DFT results

| compound | symmetry | case | method | remark | result | experiment |
|---|---|---|---|---|---|---|
| Ni3La2P4 | P-4m2 | - | HSE06 hybrid DFT | - | theoretical band gap 0.00 eV | - |
| MnIrGa | I4mm | on the lattice of MnCoGa | OFR2 | - | density of states within about 0.2 eV of the Fermi level 0.870 states/eV per atom; mean Fermi velocity 2.571 10⁵ m/s; spin polarisation near the Fermi level 3.25 %; largest spin moment on one atom 2.886 μB | - |
| Sn4CdZn3Ba4 | Imm2 | - | r²SCAN+SOC | doubtful: it includes the strain energy of another functional's geometry | formation energy -0.64 eV per atom | - |
| AlNiRuMn | F-43m | - | SevenNet-0 (machine-learned potential) | without LO-TO splitting | highest zone-center phonon 284 cm⁻¹ | - |
| Zn4Cd4S5Se3 | R3m | - | GGA-PBEsol | - | hole mass (harmonic mean over directions) 0.362 m_e; shear modulus (Hill average) 21.58 GPa; Young's modulus (Hill average) 58.08 GPa; elastic constant C11 90.38 GPa; elastic constant C12 47.51 GPa | - |
| Sc2YS3 | P-3m1 | - | r²SCAN+SOC | - | density of states within about 0.2 eV of the Fermi level 0.484 states/eV per atom | - |
| BaN2 (barium pernitride) | I4/mmm | - | HSE06 hybrid DFT | - | theoretical band gap 0.00 eV | - |
| cadmium germanium phosphide chalcopyrite | - | uniaxially strained by -1.5% along [001], zero transverse strain | HSE06 hybrid DFT | - | theoretical smallest direct gap 1.756 eV; energy relative to the unstrained cell 1.633 meV/atom; uniaxial stress, positive in tension -1.559 GPa | unstrained CdGeP2 (I-42d): band gap = 1.8 eV |
| Ni3LaSi | P4mm | - | MACE-MPA-0 (machine-learned potential) | - | lowest optical phonon at the zone centre (negative if imaginary) 67.50 cm⁻¹ | - |
| Au2KCs3AsP | Pm | -2% biaxial strain parallel to (001) | PET-OMat-S (machine-learned potential) | - | volume 35.6 Å³ per atom | - |
| GaAlN2 | R-3m | at 3 GPa | r2SCAN meta-GGA | - | lowest optical phonon at the zone centre (negative if imaginary) 135.5 cm⁻¹; mean lattice thermal conductivity at 300 K 15.74 W/(m K); lattice thermal conductivity across the c axis at 300 K 17.95 W/(m K); lattice thermal conductivity along the c axis at 300 K 11.35 W/(m K); mean lattice thermal conductivity at 300 K with a single isotope of each element 15.86 W/(m K) | - |
| HgNa2Cs2As2 | R-3m | - | LAK | - | theoretical band gap 0.96 eV | - |
| TaGaBa2O6 | Fm-3m | - | GGA-PBEsol | - | Poisson's ratio (Hill average) 0.274; longitudinal speed of sound in a polycrystal 6.035 km/s; transverse speed of sound in a polycrystal 3.370 km/s; elastic Debye temperature 475.5 K | - |
| CuPN2 | I-42d | -3.6% uniaxial strain along [001], other dimensions held | r²SCAN+D4 | - | theoretical smallest direct gap 2.325 eV | - |
| AlNi6Zr | P4/mmm | - | HSE06 hybrid DFT | - | bulk modulus 190 GPa | - |
| CuFr5O2Te | P4/mmm | -1% biaxial strain parallel to (110) | HSE06 hybrid DFT | - | volume 39.9 Å³ per atom | - |
| beta-cristobalite-type germanium dioxide | I-42d | -1.2% axial strain in the [001] direction | PET-MAD-S 1.6+D3(BJ) (machine-learned potential) | - | volume 15.6 Å³ per atom | unstrained GeO2 (P42/mnm): volume = 9.21 Å³/atom (diffraction) |
| LaLuC2 | R-3m | same cell size and shape as LuLaO2 | GGA-PBEsol | doubtful | mean Fermi velocity 2.616 10⁵ m/s | - |
| MgNb2Ni3 | P4/mmm | -1.6% biaxial strain in the (001) plane | r2SCAN meta-GGA | - | strain normal to the (001) plane 1.712 % | - |
| SrBaO2 | P4/mmm | - | AFQMC | - | cohesive energy 5.102 eV/atom | - |
| VCo3Ga4 | P4/mmm | - | HISS | - | density of states within about 0.2 eV of the Fermi level 0.241 states/eV per atom | - |
| BiRuV | F-43m | - | TASK | - | hole mass (harmonic mean over directions) 0.730 m_e | - |
| GaHf2P | Cmcm | - | GGA-PBEsol | - | lowest optical phonon at the zone centre (negative if imaginary) 54.54 cm⁻¹ | - |
| MnCaBr5Cl | P1 | - | rVV10 | - | volume 29.1 Å³ per atom | - |